Simulation summary

Q: What does MACE-MPA-0 (machine-learned potential) give for ordered Sn0.5Si0.5C in P3m1, #156?
A: The E_f is 0.4 eV/atom.

Task: estimate the SCAN result for PtSi in P63mc (remark: doubtful: it includes the strain energy of another functional's geometry).
Answer: E_f -0.5 eV/atom
As measured, PtSi (Pnma) has a formation enthalpy of -120 kJ/mol (298.15 K).

Task: estimate the DFT (PBEsol) result for KTe2Se6 in R-3m.
Answer: E_f 0.0 eV/atom

Q: What does DFT (PBEsol) give for MgSc4P4O in P-43m, #215?
A: The E_f is -1.2 eV/atom.

Task: estimate the PBE+D3(BJ) result for AgGaSSe in Amm2.
Answer: E_f -0.3 eV/atom

Task: estimate the PET-MAD-S 1.6 (machine-learned potential) result for LaSc2AlN4 in I-4m2, #119.
Answer: E_f -1.4 eV/atom

Q: What does WC give for ZrNbN2 in P-3m1 (remark: doubtful: it includes the strain energy of another functional's geometry)?
A: The E_f is -1.6 eV/atom.

Q: What does DFT-LDA give for ScZn4 in I4/mmm?
A: The E_f is -0.2 eV/atom.

Q: What does PBE+U give for NiCrPO5 in C2/c, #15?
A: The E_f is -2.3 eV/atom.

Task: estimate the rev-vdW-DF2 result for W5Ta in Cmmm, #65 (remark: doubtful: it includes the strain energy of another functional's geometry).
Answer: E_f 0.0 eV/atom

Task: estimate the MACE-MPA-0 (machine-learned potential) result for HfFeCoNi in Pmm2.
Answer: E_f -0.2 eV/atom

Q: What does SevenNet-0 (machine-learned potential) give for SrCaRu2O6 in I-42m?
A: The E_f is -1.8 eV/atom.